First-principles data

According to DFT (r2SCAN), W3TiCN3 (P-6m2) has a mass per unit volume of 13.50 g/cm³, a mean nearest-neighbour distance of 2.171 angstrom, a lattice parameter a of 5.757 angstrom, a c-axis length of 2.800 angstrom and a ⟨dNN⟩ (Ti site, 6-fold coordination) of 2.167 angstrom.
At the DFT (r2SCAN) level, ZnTe (F-43m) (uniaxial ε_[111] = +1.6%, ε⊥ = 0) shows a lowest ω_opt(Γ) (< 0 if imaginary) of 168.8 cm-1, a mean high-frequency relative permittivity of 7.880 and a polarization-averaged long-wavelength refractive index of 2.807. As measured, unstrained ZnTe (F-43m) has an electronic permittivity of 7.28. As measured, unstrained ZnTe (zincblende, F-43m) has a refractive index of 2.72 (at 2870 nm).
At the DFT (r2SCAN) level, Au3Na2KP2 (R-3m) (under +4.5% shear between [1-100] and [0001]) shows an E_strained − E_unstrained of 2.522 meV/atom and a shear stress of 0.775 GPa.
At the DFT (r2SCAN) level, InZnPtRh (Pmmm) shows an electron-phonon coupling constant λ of 0.159 and a mean free path le of conduction electrons at 300 K of 25.32 nm.
At the DFT (r2SCAN) level, Ni3RuY2 (R-3m) shows a lowest ω_opt(Γ) (< 0 if imaginary) of 106.5 cm-1.
According to hybrid DFT (HSE06), CoV2 (I4/mcm) has an atomic volume of 12 A^3/atom.
According to DFT (PBEsol), MgPb4S3Se2 (I4mm) has an average electron effective mass of 0.25 m_0.
According to r2SCAN+D4, Cs2SrF4 (I4/mmm) has an average electron effective mass of 0.48 m_0.
At the DFT-LDA level, PbInO3 (P-31m) shows a lowest ω_opt(Γ) (< 0 if imaginary) of 66.12 cm-1.
At the PBEsol+SOC level, LaMnSi (P4/nmm) (on the lattice of LaMnGe) shows a D(E) averaged from about 0.2 eV below to about 0.2 eV above EF of 0.931 states/eV per atom, a max. atomic spin moment ms of 1.756 Bohr magnetons and a maximum on-site orbital magnetic moment (absolute value) of 0.019 Bohr magnetons. Experimentally, unstrained LaMnSi (P4/nmm) has an ordered moment of 3.27 μB (powder, for Mn, 1.4 K, neutron diffraction).
At the DFT (r2SCAN) level, BaFrF3 (R3c) shows a highest Gamma-point phonon wavenumber of the calculated cell of 384.0 cm-1.
According to r2SCAN+rVV10, ordered ZnS0.4Se0.2Te0.4 (C2/m) has a heat of formation of -0.5 eV/atom.
At the hybrid DFT (HSE06) level, BiKRbCs (F-43m) (in the unit cell of CsRbKSb) shows a theoretical VBM–CBM gap of 1.1 eV.
According to WC, ordered Cs0.5K0.5H (R3m) has an orientationally averaged effective hole mass (harmonic average) of 0.834 m_0.
According to hybrid DFT (HSE06), AgRbH2I4 (I222) has an atomic volume of 36 A^3/atom.
At the WC level, ordered Sr0.5Ca0.5Ga (Amm2) shows a heat of formation of -0.5 eV/atom.